1. monoclinic PbS (lead sulfide) (P21/m): DFT-r2SCAN atomic volume 47.2 Å³ per atom [observed: PbS (Fm-3m): volume = 26.06 Å³/atom (250 K, diffraction)]
2. tetragonal ClCr2CuSe3 (P41): DFT-r2SCAN E_form -0.84 eV atom⁻¹
3. KVBr2F2 (P4/mmm): r2SCAN+U+rVV10 atomic volume 22.0 Å³ per atom
4. Mn3S16 (P1): DFT-PBE ρ 2.14 g/cm³, energy above the lowest-energy combination of other phases 36 meV/atom, cohesive energy per atom 3.43 eV atom⁻¹
5. trigonal Hf2N2Se (P-3m1): DFT-r2SCAN net magnetization 0.00 μ_B/atom
6. tetragonal CrSbO4 (chromium antimonate) (P-421m): r2SCAN+U+rVV10 computed bandgap energy 2.09 eV
7. monoclinic Br4Cl3Mo2Rb (C2): r2SCAN+rVV10 E_form -1.18 eV atom⁻¹
8. monoclinic LiO8V4 (Pm): r2SCAN+U maximum local magnetic moment 1.39 μ_B, μ_0M_s 0.43 T, ferromagnetic stabilization energy relative to the lowest competing magnetic order 3 meV per magnetic atom
9. tetragonal BaCrF5Rb (I4/mmm): r2SCAN+U+rVV10 net magnetization 0.00 μ_B/atom
10. monoclinic Cr2K2O5 (C2/m): r2SCAN+U E_form -2.04 eV atom⁻¹
11. orthorhombic B2Cr3Re (Fdd2): DFT-r2SCAN ρ 10.10 g/cm³, energy above the lowest-energy combination of other phases 23 meV/atom, cohesive energy per atom 5.33 eV atom⁻¹, DOS at the Fermi level 0.75 per eV per atom
12. monoclinic InGaCm2O6 (P21/c): DFT-r2SCAN ρ 10.26 g/cm³, energy above the lowest-energy combination of other phases 27 meV/atom, cohesive energy per atom 5.73 eV atom⁻¹
13. SrRh4P12 (Im-3): DFT-PBE computed bandgap energy 0.00 eV
14. Ruddlesden-Popper CoO4Sr2: DFT-r2SCAN ρ 5.54 g/cm³, energy above the lowest-energy combination of other phases 10 meV/atom, cohesive energy per atom 5.11 eV atom⁻¹, DOS at the Fermi level 0.29 per eV per atom
15. cadmoindite (cadmium indium sulfide): DFT-r2SCAN atomic volume 23.2 Å³ per atom [observed: volume = 22.48 Å³/atom (diffraction)]
16. tetragonal F6Fr2GeRn (I4/mmm), compare: mixture: PBE against the same mixture E(compound) − E(competing-phase mixture) in DFT-PBE 25 meV/atom